Simulation summary

| compound | space group | case | expt. | functional | result |
|---|---|---|---|---|---|
| τ-Al3Co20B6 | - | - | - | r2SCAN | formation energy -0.20 eV per atom |
| orthorhombic FeMnP | Pnma | - | - | r2SCAN | formation energy -0.50 eV per atom |
| Al2Be3Ni | P6_3/mmc | - | - | PBEsol | density 3.73 g/cm³; states at Fermi level 0.18 per eV per atom |
| AlGaCs2H4 | Pmma | - | - | HSE06 | theoretical band gap 1.30 eV |
| Al6CoNd2 | Fm-3m | - | - | PBE | volume 19.2 Å³ per atom |
| FeCaP2 | Cccm | - | - | r2SCAN | largest atomic moment 2.23 μB; magnetisation 0.00 T; size of the spin polarisation at Fermi level 0.0 %; lead of parallel spins over the best other order -31 meV per magnetic atom |
| Nb3Zn4Al3 | Cmmm | - | - | r2SCAN | net magnetic moment 0.00 μB per atom |
| MnNa2I4 | Pbam | - | - | r²SCAN+U+rVV10 | density 4.30 g/cm³; energy above competing phases 38 meV/atom |
| SrPdF4 | I4/mcm | - | - | r2SCAN | formation energy -2.84 eV per atom |
| KBiS2 | R-3m | - | band gap = 1.55 eV (powder, diffuse reflectance) | G0W0 with spin-orbit coupling | theoretical band gap 1.77 eV |
| Hg2CdSe2Cl2 | P1 | no spin | - | PBE | formation energy -0.60 eV per atom |
| TlKRb2Te4 | Pm | - | - | r²SCAN+rVV10 | volume 36.8 Å³ per atom |
| Mn3O7 | P-1 | - | - | r²SCAN+U | formation energy -1.38 eV per atom |
| Cu2GdI5 | I4/m | - | - | r2SCAN | formation energy -0.85 eV per atom |
| TaLu2NaO6 | R3 | - | - | G0W0@r²SCAN (with r²SCAN's spin-orbit coupling added) | theoretical least direct gap by G0W0 with spin-orbit coupling 6.11 eV; theoretical excess of the least direct gap over the band gap by G0W0 with spin-orbit coupling 0.06 eV |
| AlMgCsCl6 | F-43m | - | - | r²SCAN+rVV10 | net magnetic moment 0.00 μB per atom |
| OsCr3H2 | P-6m2 | - | - | PBE | volume 8.9 Å³ per atom |
| iron(II) oxide | C2/c | - | - | a test of r²SCAN+U's magnetic order (no splitting calculated) | mean altermagnetic splitting in HSE06 0.000 eV |
| Lu2NCl3 | P2_1/m | - | - | HSE06 | formation energy -2.20 eV per atom |
| Na2SbAsSe4 | Pc | - | - | r2SCAN | density 4.19 g/cm³; energy above competing phases 7 meV/atom; cohesive energy 2.91 eV/atom |
| KCu2O4 | C2/m | - | - | r²SCAN+rVV10 | largest atomic moment 0.17 μB; magnetisation 0.11 T; size of the spin polarisation at Fermi level 100 %; lead of parallel spins over the best other order 30 meV per magnetic atom |
| CrTcF6 | R-3 | - | - | r²SCAN+U | formation energy -2.60 eV per atom |
| NbCu4S4Cl | I-4 | - | - | HSE06 | theoretical least direct gap 2.59 eV |
| PuBaF6 | C2 | - | - | r2SCAN | volume 14.6 Å³ per atom |
| MnFe4S7 | C2 | - | - | r2SCAN | volume 21.2 Å³ per atom |
| AlNb2Ti2C3 MAX phase | - | - | - | r2SCAN | net magnetic moment 0.00 μB per atom |
| NbRhBa2Se6 | P-3m1 | - | - | r²SCAN+rVV10 | formation energy -1.41 eV per atom |
| ZrBa2S4 | I4/mmm | - | - | r²SCAN+rVV10 | formation energy -2.25 eV per atom |
| KMgNiF7 | C2/m | - | - | r2SCAN | net magnetic moment 0.00 μB per atom |
| CuLiO2 | Pmmn | - | - | r2SCAN | volume 8.5 Å³ per atom |
| NiTaB2 | Pnma | - | - | r2SCAN | bulk modulus 295 GPa |
| Fe4TlTe5 | Pmm2 | - | - | r2SCAN | volume 25.6 Å³ per atom |